{"formula": "PtCo2SiGe", "sg": "Amm2", "xc": "GGA-PBEsol", "lattice constant a [Å]": 5.107, "lattice constant b [Å]": 3.468, "lattice constant c [Å]": 7.812, "density [g/cm³]": 9.931, "mean distance to the nearest neighbour [Å]": 2.368, "shortest distance from Co to its first shell of neighbours [Å]": 2.313}
{"formula": "WRu4Al3 intermetallic", "sg": "I4/mmm", "xc": "TPSS", "density of states within about 0.2 eV of the Fermi level [states/eV per atom]": 0.327}
{"formula": "Ca2Pt2GaSn3 intermetallic", "sg": "Cm", "xc": "HSE", "calculated band gap [eV]": 0.0}
{"formula": "Ni2Al3 intermetallic", "sg": "I4/mmm", "case": "under uniaxial strain of +1.2% in the [100] direction", "xc": "PET-OMat-S (machine-learned potential)", "volume [Å³/atom]": 13}
{"formula": "C2P2O6S2", "sg": "C2/c", "case": "at 6 GPa", "xc": "mBEEF", "hole mass (harmonic mean over directions) [m_e]": 1.021}
{"formula": "chromium(II) sulfide", "sg": "P63/mmc", "xc": "LDA+SOC", "remark": "not the ground state", "net moment [μB/atom]": 1.0}
{"formula": "As2S2Se", "sg": "R-3m", "xc": "rev-vdW-DF2", "volume [Å³/atom]": 21}
{"formula": "HgCd2BeMg2Te6", "sg": "Pm", "xc": "GGA-PBEsol", "mean electron mass [m_e]": 0.11}
{"formula": "NbNi intermetallic", "sg": "Pmma", "case": "under uniaxial strain of +1.2% in the [001] direction", "xc": "GGA-PBEsol", "density of states within about 0.2 eV of the Fermi level [states/eV per atom]": 1.073, "mean Fermi velocity [10⁵ m/s]": 2.999, "energy relative to the unstrained cell [meV/atom]": 1.113, "uniaxial stress, positive in tension [GPa]": 2.337}
{"formula": "alpha-germanium telluride", "sg": "R3m", "xc": "OFR2", "volume [Å³/atom]": 26, "experimental value": "GeTe (Fm-3m): volume = 27.27 Å³/atom (diffraction)"}
{"formula": "HfTaSnTe6", "sg": "P3m1", "xc": "r2SCAN+D3(BJ)", "lattice constant a [Å]": 3.931, "lattice constant c [Å]": 20.31, "density [g/cm³]": 7.598, "mean distance to the nearest neighbour [Å]": 2.870, "shortest distance from Te to its first shell of neighbours [Å]": 2.834, "longest distance from Te to its first shell of neighbours [Å]": 2.907}
{"formula": "RhSbS", "sg": "Pmn21", "xc": "GGA-PBEsol", "lowest optical phonon at the zone centre (negative if imaginary) [cm⁻¹]": 102.9}